Computed values

| Compound | Theory | Cell volume per atom [Å³/atom] | expt. |
|---|---|---|---|
| AlB2-type yttrium diboride | HSE | 12.0 | volume 12.12 Å³/atom (diffraction) |